First-principles data

wurtzite gallium phosphide (10-10) surface, 10.1 Å thin film by DFT (PBE) → surface energy per unit area 0.64 J/m^2 [experiment: GaP (F-43m): surface energy 0.94 J/m² ((110) face, fracture energy, fracture experiments)]
ordered Zn0.125Cd0.875Te in P3m1, trigonal by DFT (PBEsol) → directionally averaged hole effective mass (harmonic mean) 0.170 m_e, formation energy referenced to the P63mc phases of CdTe and ZnTe 4.012 meV atom⁻¹
cubic cesium cadmium bromide by DFT (PBEsol) (remark: doubtful) → directionally averaged hole effective mass (harmonic mean) 0.474 m_e
ordered Sr0.25Ca0.75O (010) surface in C2/m, monoclinic, 3.4 Å thin film by DFT (PBEsol) → surface energy per unit area 1.13 J/m^2
SnGe in P63/mmc, (11-20) surface, 9.7 Å film by DFT (PBE) (remark: doubtful: it includes the strain energy of another functional's geometry) → surface energy per unit area 0.51 J/m^2
rock-salt TiN in Fm-3m, (110) surface, 8.9 Å film by DFT (PBEsol) → average distance from each atom to its closest neighbor 2.034 angstrom, separation of the film's two opposite outermost atomic planes 7.386 angstrom, minimum interatomic distance 1.978 angstrom
Ge2STe in Cm, (010) surface, 8.0 Å film by DFT (PBEsol) → average distance from each atom to its closest neighbor 2.533 angstrom, separation of the film's two opposite outermost atomic planes 6.308 angstrom, minimum interatomic distance 2.435 angstrom
B1 zinc oxide (001) surface, 17.1 Å thin film by r2SCAN meta-GGA → CBM depth below vacuum 3.86 eV [experiment: ZnO (P63mc): electron affinity 4.2 eV]
full-Heusler Co2MnSi by DFT (PBEsol) → volume per atom 10.7 Å³/atom [experiment: volume 11.09 Å³/atom (diffraction)]
Bi3SbSeTe5 in Cm, monoclinic, free-standing 2D crystal, 1L by r2SCAN+rVV10 (remark: doubtful) → directionally averaged hole effective mass (harmonic mean) 0.366 m_e
ordered Ga0.6Al0.4P0.2As0.8 in Cm, monoclinic by GFN1-xTB (tight binding) → isotropic shear modulus μ (Hill approximation) 31.08 GPa, isotropic Young's modulus in the Voigt–Reuss–Hill (VRH) scheme 79.97 GPa, Γ-point frequency of the computational cell's topmost phonon branch 388.2 cm⁻¹
Ga3PAs2 in P3m1, trigonal, neutral V_As center (site 2 of 2), 24-site supercell by PBEsol0 (remark: doubtful) → net spin magnetic moment per cell 0.500 μ_B, maximum local spin moment 0.056 μ_B
ordered In0.75Ga0.25Se0.75S0.25 in P3m1, trigonal, Ge_In center (site 2 of 3), sublattice concentration 1/12 by PET-OMat-S+D3(BJ) (machine-learned potential) → ΔE_sub 0.96 eV
ordered Cd0.5Zn0.5S0.75Te0.25 in Pm, monoclinic by r2SCAN meta-GGA → volume per atom 24.6 Å³/atom
ordered Hf0.5Zr0.5O2 in P21, monoclinic by DFT (PBEsol) → computed E_gap 3.68 eV
cadmium chloride (CdCl2) in R-3m, rhombohedral, free-standing 2D crystal, 3-layer by rev-vdW-DF2 → CBM depth below vacuum 4.59 eV
HfVTe4 in P2/m, monoclinic by SCAN → density of states within about 0.4 eV of the Fermi energy 0.412 states/eV per atom, spin polarization near E_F 50.70 %, maximum local spin moment 1.800 μ_B
Cs2HgS2 in P21/c, monoclinic, Al_Hg center, sublattice concentration 1/6 by DFT (PBEsol) (remark: doubtful: the moment doesn't fit the electron count, so bands are partly filled on this k-mesh) → net spin magnetic moment per cell 0.751 μ_B, maximum local spin moment 0.065 μ_B
silica (SiO2) in Pna21, orthorhombic, neutral Li_i center, 24-site supercell, μ_Si at the Si-rich limit by r2SCAN meta-GGA (remark: doubtful: it includes the strain energy of another functional's geometry) → formation energy E_f 1.68 eV
PtSeTe in P3m1, trigonal, neutral Pt_Te center, 27-site supercell by DFT (PBEsol) → average outward breathing displacement of the defect's nearest neighbours -0.094 angstrom, maximum atomic displacement in the host lattice 0.249 angstrom
AlBN2 (010) surface in Cm, monoclinic, 5.4 Å thin film by SevenNet-l3i5 (machine-learned potential) → surface energy per unit area 1.50 J/m^2
tungsten trioxide (WO3) in P4/mmm, tetragonal, neutral O_i center, biaxially strained by +2% in the (001) plane, supercell of 32 atoms, oxygen-rich by DFT (PBEsol) → formation energy E_f 3.41 eV
manganese disulfide (MnS2) in P-1, triclinic by LDA+U → computed E_gap 0.19 eV [experiment: MnS2 (Pa-3): band gap 2.0 eV (approximate value quoted from Zhou et al.)]
α-PbF2 in Pnma, (010) surface, 5.8 Å film by RPBE (remark: doubtful: it includes the strain energy of another functional's geometry) → surface energy per unit area 0.17 J/m^2
Li3Bi in P63/mmc, (0001) surface, 4.3 Å film by DFT (PBE) → ionization energy 2.99 eV [experiment: Li3Bi (Fm-3m): ionisation energy 3.6 eV (photoemissive threshold)]
FeCoP in P-62m, hexagonal by DFT (PBEsol) → maximum local spin moment 1.796 μ_B
LiMg2Pt in R-3m, rhombohedral, ε_biaxial = +2%, strain plane (111) by DFT (PBE) → length of lattice vector a 4.633 angstrom, lattice parameter c 11.04 angstrom
LuScTa2O8 in Cm, monoclinic by DFT (PBE) → formation enthalpy -3.19 eV/atom
TiNb5W2C4 in Pm by DFT (PBEsol) → length of lattice vector a 4.847 angstrom, lattice constant b 3.056 angstrom, lattice parameter c 10.69 angstrom, D_calc 9.734 g/cm³, average distance from each atom to its closest neighbor 2.138 angstrom, β (conventional cell) 90.00 deg
BeO in P42/mnm, (001) surface, 9.4 Å film by RPBE+D3 → CBM depth below vacuum 0.52 eV [experiment: BeO (P63mc): electron affinity 1.5 eV]
ordered Sn0.5Ge0.5Se0.75S0.25, free-standing 2D crystal by DFT-LDA (remark: doubtful) → ionization energy 4.85 eV
Ga2NP (11-20) surface in P3m1, trigonal, 3.5 Å thin film by WC (remark: doubtful: it includes the strain energy of another functional's geometry) → surface energy per unit area 0.51 J/m^2